First-principles data

## ZrSeTe (C2, #5)
DFT-LDA results
density of states N(E) averaged over approximately E_F ± 0.4 eV: 0.232 states/eV per atom

## alpha-cobalt metal (P63/mmc, #194), spins up-up-down-down
DFT-LDA results
density of states N(E) averaged over approximately E_F ± 0.4 eV: 1.869 states/eV per atom
highest spin moment of any atom: 0.999 μ_B
relative energy vs. the run started with all spins parallel: 84.93 meV per Co atom
experimental value: Co (P63/mmc): ordered moment 1.72 μB (for Co, 0 K, neutron diffraction)

## PdSnTeSe3 (P21, #4), +2% uniaxial strain along [010]
DFT-LDA results
density of states N(E) averaged over approximately E_F ± 0.4 eV: 0.307 states/eV per atom

## RhSn2 (Fddd, #70)
N12 results
density of states N(E) averaged over approximately E_F ± 0.4 eV: 0.473 states/eV per atom

## ZnAl2B6 (P63/mmc, #194)
HSE results
density of states N(E) averaged over approximately E_F ± 0.4 eV: 0.091 states/eV per atom

## Mo2ReSnS8 (Pm, #6)
BEEF-vdW results
density of states N(E) averaged over approximately E_F ± 0.4 eV: 0.296 states/eV per atom

## RhIn3 (P42/mnm), at 2 GPa
TASK results
density of states N(E) averaged over approximately E_F ± 0.4 eV: 0.264 states/eV per atom

## V3Rh2 (C2/c)
HSE results
density of states N(E) averaged over approximately E_F ± 0.4 eV: 0.651 states/eV per atom

## Co4Pd5PtNi2 (P1, #1), P1 order with 25% unlike pairs
HISS results
remark: doubtful: the cells may be in different spin or electronic states, so their differences needn't come from the stated change
density of states N(E) averaged over approximately E_F ± 0.4 eV: 0.241 states/eV per atom
spin polarization ratio near the Fermi energy: -11.02 %
highest spin moment of any atom: 2.442 μ_B

## lutetium nickelate (Pnma, #62)
r²SCAN results
density of states N(E) averaged over approximately E_F ± 0.4 eV: 0.136 states/eV per atom
spin polarization ratio near the Fermi energy: 98.85 %
highest spin moment of any atom: 0.958 μ_B
experimental value: ordered moment 1.4 μB (for Ni, the larger of two Ni sites' moments, at 2 K, by neutron diffraction, on a powder)

## ordered Hf0.5Ti0.5Te2 (C2/m, #12)
r2SCAN+D3(BJ) results
density of states N(E) averaged over approximately E_F ± 0.4 eV: 0.389 states/eV per atom
total energy with respect to the P2/m-ordered phase: -0.875 meV per atom

## Ag3GeS4 (Pmn21, #31), +2% uniaxial strain along [001], other dimensions held
r2SCAN-L results
density of states N(E) averaged over approximately E_F ± 0.4 eV: 0.633 states/eV per atom

## Ge2Si3C2 (R3m, #160), at 3 GPa
r²SCAN results
density of states N(E) averaged over approximately E_F ± 0.4 eV: 0.133 states/eV per atom

## Au8AgSi2 (C2/m)
r²SCAN results
density of states N(E) averaged over approximately E_F ± 0.4 eV: 0.273 states/eV per atom

## In2Pt (I4/mcm, #140)
WC results
density of states N(E) averaged over approximately E_F ± 0.4 eV: 0.401 states/eV per atom

## Hf3NbO8 (P-4m2, #115), -1.5% biaxial strain in the (001) plane
r²SCAN results
remark: doubtful: the average over energy may be far from the value at the Fermi level itself, and can even change the other way
density of states N(E) averaged over approximately E_F ± 0.4 eV: 0.306 states/eV per atom

## HfRhPb (Pnma, #62)
GGA-PBEsol results
density of states N(E) averaged over approximately E_F ± 0.4 eV: 0.554 states/eV per atom

## Zr3NbAl2C2 (P-3m1, #164)
AM05 results
density of states N(E) averaged over approximately E_F ± 0.4 eV: 0.423 states/eV per atom

## Al3Sb2As (Cmcm, #63)
vdW-DF-cx results
density of states N(E) averaged over approximately E_F ± 0.4 eV: 0.332 states/eV per atom

## InAs4Al2N7 (R3m, #160), on the lattice of InGa4Al2N7
GGA-PBEsol results
density of states N(E) averaged over approximately E_F ± 0.4 eV: 0.285 states/eV per atom

## Nb8Ni3Au (C2/m, #12)
vdW-DF2 results
density of states N(E) averaged over approximately E_F ± 0.4 eV: 0.800 states/eV per atom

## Fe2Mn (C2/m, #12)
HSE results
density of states N(E) averaged over approximately E_F ± 0.4 eV: 0.382 states/eV per atom
highest spin moment of any atom: 3.415 μ_B

## CoAg4Al3 (R3m, #160), spins ferromagnetic
GGA-PBEsol results
density of states N(E) averaged over approximately E_F ± 0.4 eV: 0.430 states/eV per atom
spin polarization ratio near the Fermi energy: -13.38 %
highest spin moment of any atom: 0.573 μ_B

## LuIn3 (Pm-3m), on the lattice of NpIn3
r²SCAN results
density of states N(E) averaged over approximately E_F ± 0.4 eV: 0.434 states/eV per atom
Voigt–Reuss–Hill shear modulus: 22.54 GPa
Hill Young's modulus E_H: 58.79 GPa
elastic constant C11: 79.94 GPa
elastic constant C12: 34.99 GPa
elastic constant C44: 22.59 GPa